According to DD-r2SCANH, a neutral Xe interstitial defect (Xeᵢ) in Mg₂Al₂Se₃Te₂ [P3̄m1] (supercell size: 63 atoms) has a calculated largest spacing between adjacent energy levels near the Fermi level of 3.218 eV and a calculated HOMO-LUMO energy gap ΔEHL of 3.218 eV.
At the PBE0 level, Cd7ZnTe8 [P3m1] shows a calculated largest spacing between adjacent energy levels near the Fermi level of 2.159 eV and a calculated HOMO-LUMO energy gap ΔEHL of 2.159 eV.
At the DD-r2SCANH level, SrWO4 [C2/c] shows a calculated largest spacing between adjacent energy levels near the Fermi level of 7.593 eV and a calculated HOMO-LUMO energy gap ΔEHL of 7.593 eV.
At the DFT-PBEsol level, a Ge-for-In substitution (Ge_In) (site 2 of 3) in ZnIn₃AsSe₄ [P1] (1 of 12 replaced) (remark: doubtful: the moment doesn't fit the electron count, so bands are partly filled on this k-mesh) shows a calculated largest spacing between adjacent energy levels near the Fermi level of 0.534 eV and a calculated HOMO-LUMO energy gap ΔEHL of 0.000 eV.
At the TM level, a neutral Li interstitial defect (Liᵢ) in Ba₂SrB₂O₆ [C2/m] (supercell size: 33 atoms) shows a calculated largest spacing between adjacent energy levels near the Fermi level of 3.126 eV and a calculated HOMO-LUMO energy gap ΔEHL of 0.000 eV.
According to hybrid DFT (HSE06), MgZn7O8 [C2] has a calculated largest spacing between adjacent energy levels near the Fermi level of 2.708 eV and a calculated HOMO-LUMO energy gap ΔEHL of 2.708 eV.
At the hybrid DFT (HSE06) level, a neutral vacancy on the In sublattice (V_In) in In₄GaP₅ [I4̄] (supercell size: 30 atoms) shows a calculated largest spacing between adjacent energy levels near the Fermi level of 0.701 eV, a calculated HOMO-LUMO energy gap ΔEHL of 0.418 eV, a M_tot per cell of 3 μB and a largest on-site spin moment of 0.438 μB. When undoped Ga0.2In0.8P (alloy, F-43m) is measured, the band gap is 1.54 eV (single crystal, 300 K, direct, absorption).
According to hybrid DFT (HSE06), a neutral H interstitial defect (Hᵢ) in Ba₂AuP [R3̄m] (supercell size: 28 atoms) has a calculated largest spacing between adjacent energy levels near the Fermi level of 1.159 eV and a calculated HOMO-LUMO energy gap ΔEHL of 0.000 eV.
According to hybrid DFT (HSE06), a P-for-Se substitution (P_Se) (next to 1 Rh and 2 Sb) in a sheet of RhSbSe₄ (1 of 24 replaced) (remark: doubtful) has a calculated largest spacing between adjacent energy levels near the Fermi level of 0.724 eV.
At the CAM-B3LYP level, an Y-for-Sc substitution (Y_Sc) (site 2 of 2) in ScAl₂N₃ [Cm] (1 of 6 replaced) shows a calculated largest spacing between adjacent energy levels near the Fermi level of 7.844 eV and a calculated HOMO-LUMO energy gap ΔEHL of 7.844 eV.
According to hybrid DFT (HSE06), an As-for-O substitution (As_O) (site 3 of 3) in ZrSi₂O₆ [C2/c] (1 of 24 replaced) has a calculated largest spacing between adjacent energy levels near the Fermi level of 2.366 eV, a calculated HOMO-LUMO energy gap ΔEHL of 2.366 eV, a M_tot per cell of 1 μB and a largest on-site spin moment of 0.393 μB.
At the DFT (r2SCAN) level, a Co-for-Ni substitution (Co_Ni) (next to 1 Bi, 3 Sb and 4 Sc) in Sc₂Ni₂BiSb [R3m] (1 of 8 replaced) shows a calculated largest spacing between adjacent energy levels near the Fermi level of 0.282 eV and a calculated HOMO-LUMO energy gap ΔEHL of 0.000 eV.
At the hybrid DFT (HSE06) level, a Bi-for-As substitution (Bi_As) in Ag₂InAsTe₄ [I4̄] (1 of 4 replaced) shows a calculated largest spacing between adjacent energy levels near the Fermi level of 1.189 eV and a calculated HOMO-LUMO energy gap ΔEHL of 1.189 eV.
At the hybrid DFT (HSE06) level, Cu₃Nb₂O₈ [P1̄] (remark: not the ground state; doubtful) shows a calculated largest spacing between adjacent energy levels near the Fermi level of 2.872 eV. When Cu3Nb2O8 (P-1) is measured, the band gap is 2.5 eV (film, 145 nm, 295 K, UV-vis absorption edge).
According to r2SCAN50, a La-for-Y substitution (La_Y) (site 2 of 2) in Y₂GeMoO₈ [I4̄] (10% La doping) has a calculated largest spacing between adjacent energy levels near the Fermi level of 7.476 eV and a calculated HOMO-LUMO energy gap ΔEHL of 7.476 eV.
At the HISS level, cubic WO₃ shows a calculated largest spacing between adjacent energy levels near the Fermi level of 2.336 eV and a calculated HOMO-LUMO energy gap ΔEHL of 2.336 eV. In experiments on WO3 (monoclinic, P21/c), the band gap is 2.8 eV.